First-principles data

* Hf2ZrRu3Fe3Si3 (Imm2): MACE-MPA-0 (machine-learned potential) transverse speed of sound in a polycrystal 3.031 km/s, elastic Debye temperature 418.8 K
* KLi2F3 (#71): HSE06 hybrid DFT calculated band gap 9.37 eV
* ordered Rb0.5K0.5TlBr0.5Cl1.5 (#6): DFT-LDA volume 31.1 Å³ per atom
* NaCuHgSnSSe3 (P1): r2SCAN meta-GGA calculated band gap 0.18 eV
* Sr2TiRuO6 (#87), under 10 GPa: HSE06 hybrid DFT net moment 0.20 μB per atom
* SrAuBi (#187): HSE06 hybrid DFT calculated band gap 0.00 eV
* Mg4Mn4Si3Ge (I4mm), +1% uniaxial strain along [110]: r2SCAN meta-GGA (remark: not the ground state; doubtful: the cells may be in different spin or electronic states, so their differences needn't come from the stated change) lowest optical phonon at the zone centre (negative if imaginary) 125.6 cm⁻¹
* Ba5SrZrO8 (#71): r2SCAN meta-GGA volume 20.3 Å³ per atom
* SrMgO2 (#152), cell parameters taken from BaMgO2: rigid-ion Morse (force field) lowest optical phonon at the zone centre (negative if imaginary) 32.25 cm⁻¹
* SiGe2P3 (P-1): PBEsol+D3(BJ) density of states within about 0.4 eV of the Fermi level 0.129 states/eV per atom, energy of mixing from SiP and GeP in the R-3m structure 2.696 meV/atom
* ZrV2C2 (R-3m): HSEsol (remark: without LO-TO splitting) top optical phonon 656 cm⁻¹
* Sb3GaN4 (#156): N12 density of states within about 0.2 eV of the Fermi level 0.318 states/eV per atom
* Sc2Ti2O7 (#12): r2SCAN meta-GGA static permittivity 15.1
* ordered Sc0.6Ga0.2Al0.2N (#107): GGA-PBEsol lowest optical phonon at the zone centre (negative if imaginary) 91.50 cm⁻¹
* InAlSe2Te (#8), ε_biax = +1.6% in the (001) plane, all other strains zero: rVV10 density of states within about 0.2 eV of the Fermi level 0.093 states/eV per atom, energy relative to the unstrained cell 4.406 meV/atom, mean in-plane stress, positive in tension 1.596 GPa
* MgYIr2In2 (P-3m1): HSE06 hybrid DFT lowest optical phonon at the zone centre (negative if imaginary) 43.45 cm⁻¹
* WZ InP, ε_biax = -3% in the (10-10) plane: GW (G0W0@r²SCAN) calculated band gap 1.57 eV [experiment: InP (P63mc): band gap 1.42 eV (nanostructure, 300 K, photoluminescence)]
* NbSi5C6 (#156): r²SCAN+D3(BJ)-ATM volume 10.9 Å³ per atom
* Cu3Sb (#139): r2SCAN meta-GGA energy of formation 0.14 eV per atom [experiment: Cu3Sb (phase not stated): formation enthalpy -2.5 kcal/mol (298 K)]
* CaOsRuO6 (#149): GW (G0W0@r²SCAN) calculated smallest direct gap 0.517 eV
* Li3SbS3Te (#160): GGA-PBEsol lowest optical phonon at the zone centre (negative if imaginary) 55.62 cm⁻¹, mean electronic relative permittivity 3.715, long-wavelength refractive index (mean over directions) 1.927, birefringence (extraordinary less ordinary index) 0.139
* LaV2CoIr (Cmcm): GGA-PBEsol volume 17.1 Å³ per atom
* LuSc4 (#139): GGA-PBEsol density of states within about 0.4 eV of the Fermi level 1.721 states/eV per atom, shear modulus (Hill average) 26.18 GPa, Young's modulus (Hill average) 67.33 GPa, elastic constant C11 94.95 GPa, elastic constant C12 19.83 GPa, elastic constant C13 42.59 GPa
* Cd3AsClI2 (Pm), on the lattice of Cd3SbClI2: r2SCAN meta-GGA lowest optical phonon at the zone centre (negative if imaginary) 26.55 cm⁻¹
* NiAlGe (F-43m): PET-OMat-S (machine-learned potential) volume 15.1 Å³ per atom
* NiWF6 (#148): DFT-LDA volume 11.1 Å³ per atom
* Fe3Cd (Cmmm): WC (remark: doubtful: the cells may differ in a second way, such as a distortion that only some of them made, so their differences needn't come from the stated change) density of states within about 0.4 eV of the Fermi level 0.847 states/eV per atom, spin polarisation near the Fermi level -44.77 %
* W2IrCo (#139), cell parameters taken from W2IrRh: r2SCAN meta-GGA density of states within about 0.2 eV of the Fermi level 0.475 states/eV per atom, mean Fermi velocity 6.227 10⁵ m/s, spin polarisation near the Fermi level -14.06 %, largest spin moment on one atom 0.762 μB, Drude plasma energy (mean over directions) 6.043 eV, Drude plasma energy (in the basal plane) 6.481 eV
* CaCuTeF (#129): GGA-PBEsol bulk modulus 64 GPa
* ordered InAs0.25P0.75 (#221), [110] axis strained uniaxially by +2%: PET-OMat-S (machine-learned potential) energy relative to the unstrained cell 1.911 meV/atom, uniaxial stress, positive in tension 1.363 GPa
* Ni5Al3 (#65), ε_biax = +2% in the (100) plane: EAM (force field) (remark: doubtful: it relaxed to a cell whose proportions differ from the given one's by over 8%) lowest optical phonon at the zone centre (negative if imaginary) 92.94 cm⁻¹
* In6NP4As (#146): GAM volume 25.1 Å³ per atom